{"formula": "In1 Pt1 S4", "sg": "P-3m1", "xc": "r²SCAN+rVV10", "magnetization M [Bohr magnetons per atom]": 0.00}
{"formula": "O1 Se1 Zn2", "sg": "P4/nmm", "xc": "r²SCAN+rVV10", "magnetization M [Bohr magnetons per atom]": 0.00}
{"formula": "Co2Al2S5", "sg": "P1", "xc": "r²SCAN+rVV10", "magnetization M [Bohr magnetons per atom]": 0.08}
{"formula": "Ba2 Bi1", "sg": "I4/mmm", "xc": "r²SCAN+rVV10", "magnetization M [Bohr magnetons per atom]": 0.00}
{"formula": "CrIr2O6", "sg": "Pnnm", "xc": "r²SCAN+rVV10", "magnetization M [Bohr magnetons per atom]": 0.00}
{"formula": "Co4Pt5Sb", "sg": "P4/m", "xc": "r2SCAN", "magnetization M [Bohr magnetons per atom]": 0.94}
{"formula": "Ba1 Ca1 Sn1", "sg": "Pnma", "xc": "r2SCAN", "magnetization M [Bohr magnetons per atom]": 0.00}
{"formula": "Ag2 O5 Pt1 Zr1", "sg": "Pmn21", "xc": "r2SCAN", "magnetization M [Bohr magnetons per atom]": 0.00}
{"formula": "As1 Fe1 O6 Y1", "sg": "P-1", "xc": "r²SCAN+U+rVV10", "magnetization M [Bohr magnetons per atom]": 0.00}
{"formula": "trirutile-type lithium hexafluoromolybdate(IV)", "sg": "P42/mnm", "xc": "r²SCAN+U+rVV10", "remark": "the magnetic order is undecided", "magnetization M [Bohr magnetons per atom]": 0.22}
{"formula": "Co1 Ge1 Pd1", "sg": "Pnma", "xc": "PBEsol", "remark": "the magnetic order is undecided", "magnetization M [Bohr magnetons per atom]": 0.07}
{"formula": "orthorhombic OsB2", "sg": "Pmmn", "xc": "r2SCAN", "magnetization M [Bohr magnetons per atom]": 0.00}
{"formula": "MgGa2As2", "sg": "R-3m", "xc": "r²SCAN+rVV10", "magnetization M [Bohr magnetons per atom]": 0.00}
{"formula": "calcium acetylide", "sg": "P2/m", "xc": "r2SCAN", "magnetization M [Bohr magnetons per atom]": 0.00}
{"formula": "ZrSn2O4", "sg": "I4/mmm", "xc": "r2SCAN", "magnetization M [Bohr magnetons per atom]": 0.00}
{"formula": "O4 Se1 Sn2", "sg": "P21", "xc": "r²SCAN+rVV10", "magnetization M [Bohr magnetons per atom]": 0.00}
{"formula": "Bi4 Pd3 Rh2", "sg": "P63/mmc", "xc": "r²SCAN+rVV10", "magnetization M [Bohr magnetons per atom]": 0.00}
{"formula": "Cu2C", "sg": "R-3m", "xc": "r2SCAN", "magnetization M [Bohr magnetons per atom]": 0.00}
{"formula": "Ti5Co2Pd13", "sg": "P4/m", "xc": "r2SCAN", "magnetization M [Bohr magnetons per atom]": 0.05}
{"formula": "Ca2 O7 W2", "sg": "I41/a", "xc": "r²SCAN+U", "magnetization M [Bohr magnetons per atom]": 0.18}
{"formula": "Cr2 Mo2 Te5", "sg": "P-1", "xc": "r²SCAN+rVV10", "remark": "the magnetic order is undecided", "magnetization M [Bohr magnetons per atom]": 0.72}
{"formula": "Li2 Mn1 S2", "sg": "I4/mmm", "xc": "r²SCAN+rVV10", "magnetization M [Bohr magnetons per atom]": 0.00}
{"formula": "In1 N1 Ta1", "sg": "P3m1", "xc": "r2SCAN", "magnetization M [Bohr magnetons per atom]": 0.00}
{"formula": "In2 O5 Ru1", "sg": "C2/m", "xc": "r2SCAN", "magnetization M [Bohr magnetons per atom]": 0.00}
{"formula": "Ni1 Se5 Y2 Zn1", "sg": "C2/m", "xc": "r²SCAN+rVV10", "magnetization M [Bohr magnetons per atom]": 0.00}
{"formula": "Zn5Te3Se2", "sg": "I4/mmm", "xc": "r²SCAN+rVV10", "magnetization M [Bohr magnetons per atom]": 0.00}
{"formula": "Se4 Zr1", "sg": "P4/nbm", "xc": "r²SCAN+rVV10", "magnetization M [Bohr magnetons per atom]": 0.00}
{"formula": "Ga2 N3 Ti5", "sg": "R-3m", "xc": "r2SCAN", "magnetization M [Bohr magnetons per atom]": 0.00}
{"formula": "Mg3 P1 Sb1", "sg": "P63cm", "xc": "r²SCAN+rVV10", "magnetization M [Bohr magnetons per atom]": 0.00}
{"formula": "VFe", "sg": "Fd-3m", "xc": "OFR2", "magnetization M [Bohr magnetons per atom]": 0.51, "experimental value": "VFe (Pm-3m): net moment = 0.41 μB/atom (roughly)"}
{"formula": "NiS", "sg": "Pmma", "xc": "r²SCAN+rVV10", "magnetization M [Bohr magnetons per atom]": 0.00}
{"formula": "N5 Sr1 V1 Zr2", "sg": "P63/mmc", "xc": "r2SCAN", "magnetization M [Bohr magnetons per atom]": 0.00}